compound	space group	system	method	remark	result	experiment
Cs2Al2SO3	R-3m	+1.5% biaxial strain in the (0001) plane	HSE06@PBE	-	theoretical band gap 4.47 eV	-
LuPdGa2	Cmmm	-	PET-OMAD-S (machine-learned potential)	doubtful: it relaxed to a cell whose proportions differ from the given one's by over 8%	softest optical mode frequency at q = 0 (negative if unstable) 41.47 cm⁻¹	-
ZrTaSnSe6	P3m1	-0.5% uniaxial strain along [11-20]	r2SCAN+D3(BJ)	-	density of states within about 0.2 eV of the Fermi energy 0.290 states/eV per atom; energy difference ΔE with respect to the unstrained lattice 0.234 meV atom⁻¹; σ (uniaxial, tension positive) -0.593 GPa	-
AlBiO4	P3121	-	GGA-PBEsol	-	ΔEf -1.54 eV/atom	-
GeSi3	R3m	-	HSE	-	theoretical Eg (direct) 1.725 eV	-
PbO	-	sheet, +0.5% biaxial strain in its plane	AM05	without LO-TO splitting	highest-frequency Γ mode without LO–TO splitting 463 cm⁻¹	-
In2O3	Pnma, No. 62	-	LAK	doubtful: it includes the strain energy of another functional's geometry	energy relative to the R-3c phase 225.6 meV atom⁻¹	-
Sn2SrAs2	R-3m, No. 166	+1.6% equibiaxial strain in (0001)	MACE-MPA-0 (machine-learned potential)	-	volume 28.9 Å3/atom	unstrained Sn2SrAs2 (R-3m): volume 27.27 Å³/atom (diffraction)
ZrSi2	Fm-3m	-	r²SCAN	-	density of states within about 0.2 eV of the Fermi energy 0.874 states/eV per atom; avg. Fermi velocity vF 4.938 10⁵ m/s; energy relative to the Cmcm phase 908.4 meV atom⁻¹	-
PbCsF3	Amm2, No. 38	-	SevenNet-0 (machine-learned potential)	-	volume 23.1 Å3/atom	PbCsF3 (Pm-3m): volume 22.12 Å³/atom (diffraction)
Ag3CsO2	P-3m1, No. 164	-	SevenNet-l3i5 (machine-learned potential)	-	volume 26.2 Å3/atom	-
ordered CdSe0.25Te0.75	P3m1, No. 156	-2% equibiaxial strain in (0001)	bond-order (force field)	-	volume 31.5 Å3/atom	-
HgAg2Ni	C2/m, No. 12	-	GGA-PBE	-	volume 17.0 Å3/atom	-
InTl2LiF6	Fm-3m, No. 225	+2% [001] uniaxial strain	GGA-PBE	-	volume 15.8 Å3/atom	-
wurtzite InP	-	under 3 GPa pressure	r²SCAN	-	volume 24.7 Å3/atom	InP (F-43m) at ambient pressure: volume 25.03 Å³/atom (diffraction)
PbMgS2	P3m1	-	PBEsol+U	-	volume 27.7 Å3/atom	-
Ni4N	R-3m, No. 166	-	GGA-PBE	-	magnetic moment per atom 0.29 μB/atom	-
AlSrLiF6 (LiSAF)	-	-	SevenNet-0 (machine-learned potential)	-	volume 13.3 Å3/atom	-
ordered W0.75Mo0.25O3	I4mm, No. 107	+1.5% equibiaxial strain in (100)	HSE06@PBE	-	theoretical band gap 1.96 eV	-
hexagonal close-packed Y	-	-1.2% equibiaxial strain in (0001)	GGA-PBEsol	without LO-TO splitting	highest-frequency Γ mode without LO–TO splitting 146 cm⁻¹	-
ordered Hf0.25Ti0.75Si	Pm, No. 6	+1.2% [001] uniaxial strain	MACE-MPA-0 (machine-learned potential)	-	energy difference ΔE with respect to the unstrained lattice 0.979 meV atom⁻¹; σ (uniaxial, tension positive) 1.695 GPa	-
PtCoSi4	R-3m, No. 166	lattice fixed to that of CoNiSi4	DFT-LDA	-	theoretical band gap 0.00 eV	-
ordered In0.75Ga0.25N	Pm, No. 6	+1% [010] uniaxial strain	GFN1-xTB (tight binding)	-	energy difference ΔE with respect to the unstrained lattice 0.468 meV atom⁻¹; σ (uniaxial, tension positive) 0.921 GPa	-
B3Al2Sb5	I-4m2, No. 119	-1% equibiaxial strain in (001)	LAK	-	theoretical band gap 0.46 eV	-